Calculated properties

crystal, space group, system, theory, remark, result, experiment
hexagonal CdS, -, ε_biax = -1% in the (0001) plane, DFT-PBE, -, strain energy per atom 1.525 meV per atom; average in-plane stress (tensile positive) -0.920 GPa, -
LaOs4Sb12, Im-3, at 6 GPa, DFT-r2SCAN, -, cell length a 9.216 angstrom; density 10.02 g/cm3; average distance from each atom to its closest neighbor 2.652 angstrom; minimum first-shell coordination distance d_min of Os 2.601 angstrom; first-shell Os bond distance (max.) 2.601 angstrom; volume change -4.760 %, "LaOs4Sb12 (filled skutterudite, Im-3) at ambient pressure: a = 9.303 Å"
GeSiO4, Cmmm, +1.5% biaxial strain in the (001) plane, revPBE+D3(BJ), -, strain energy per atom 4.963 meV per atom; average in-plane stress (tensile positive) 6.161 GPa, -
CoPb2TeO6, Fm-3m, -, DFT-PBEsol, not the ground state, DOS near EF (about ±0.2 eV) 0.710 states/eV per atom; spin polarization near the Fermi level -97.72 %; highest spin magnetic moment among all atomic sites 2.526 μB, "CoPb2TeO6 (P21/c): ordered moment = 2.43 μB (for Co, at 5 K, by neutron diffraction, on a powder)"